DFT results

Crystal & Space group & System & Method & Remark & Result & lab value \\
\hline
WMoO$_{6}$ & No. 31 & - & vdW-DF2 & - & E$_{f}$ -2.3 eV per atom & - \\
Hf$_{3}$S$_{5}$Se & No. 156 & P replacing S (PS) (site 5 of 5), on 1 of 20 sublattice sites & PET-OMat-S+D3(BJ) (machine-learned potential) & - & substitutional energy 2.7 eV & - \\
Pt & Fm-3m & - & r2SCAN & - & atomic volume 15 Å³ per atom & volume 15.09 Å³/atom (diffraction) \\
rock-salt PbTe & - & (001) surface plane, 13.1 Å thick layer & HSE06@PBE & - & electron affinity (EA) 3.4 eV & PbTe (Fm-3m): electron affinity 4.6 eV \\
CsRbO$_{2}$ & No. 44 & (100) surface plane, 6.3 Å thick layer & PBE+D3 & - & electron affinity (EA) 1.3 eV & - \\
NaLiGa2Te4 & I-4 & - & r2SCAN & doubtful: the cell and its end members may not have kept one structure & mixing energy relative to LiGaTe$_{2}$ and NaGaTe$_{2}$ in the I$\bar{4}$2d structure 16.21 meV atom⁻¹ & - \\
YGaAlN$_{3}$ & No. 8 & - & SevenNet-0 (machine-learned potential) & - & Debye characteristic temperature from elastic data 456.0 K & - \\
CdCl$_{2}$ & No. 166 & neutral Cl interstitial (Cl$_{\mathrm{i}}$), 48 atoms per supercell & PBE+D3(BJ) & - & net spin magnetic moment per cell 1 μB; max. atomic spin moment m$_{s}$ 0.414 μB & - \\
GeSn2N4 & P21/m & - & r2SCAN & - & atomic volume 15 Å³ per atom & - \\
fcc In & - & - & r²SCAN+D4 & - & DOS near E$_{F}$ (about ±0.2 eV) 0.415 states/eV per atom; ⟨v$_{F}$⟩ 15.57 10⁵ m/s & - \\
SnSSe & No. 156 & neutral F in an interstitial position (F$_{\mathrm{i}}$), 24-atom supercell, elemental reference states & r²SCAN+rVV10 & doubtful: it includes the strain energy of another functional's geometry & E$_{f}$ -1.3 eV & - \\
GeSc$_{2}$SeTe$_{3}$ & No. 44 & (010) surface plane, 8.8 Å thick layer & rVV10 & - & electron affinity (EA) 4.2 eV & - \\
Si$_{3}$SnC$_{2}$ & No. 150 & - & PBEsol & - & longitudinal sound velocity v$_{l}$ (polycrystalline) 7.738 km s⁻¹; polycrystalline transverse sound velocity 4.607 km s⁻¹; Debye characteristic temperature from elastic data 623.0 K & - \\
BaTiO3 & Pm & neutral O vacancy (next to 2 Ti), 30-atom cell & PBE & - & mean radial displacement of the defect's first coordination shell (positive outward) 0.111 Å; maximum atomic displacement in the host lattice 0.120 Å & - \\
In$_{2}$Sb$_{2}$Te$_{5}$Se & - & free-standing 2D crystal & r2SCAN & doubtful: it includes the strain energy of another functional's geometry & mixing enthalpy ΔH$_{mix}$ with respect to InSbSe$_{3}$ and InSbTe$_{3}$ in the same 2D structure 3.487 meV atom⁻¹ & - \\
spinel CdCr$_{2}$S$_{4}$ & - & - & r²SCAN+rVV10 & - & Hill-averaged shear modulus G$_{H}$ 33.61 GPa; Young's modulus (Voigt–Reuss–Hill average) 89.94 GPa; elastic stiffness coefficient c$_{11}$ 120.9 GPa; elastic stiffness coefficient c$_{12}$ 78.42 GPa; elastic stiffness coefficient c$_{44}$ 45.74 GPa; max. atomic spin moment m$_{s}$ 2.791 μB & ordered moment 3 μB (normal cubic spinel, single crystal, for Cr, 2 K, SQUID magnetometry) \\